Simulation summary

HSE06 hybrid DFT run on clinopyroxene MgGeO3 [C2/c] finished: calculated Eg = 4.6 eV [experimental value: MgGeO3 (Pbca): optical gap = 5.68 eV (polycrystal, 295 K, diffuse reflectance)]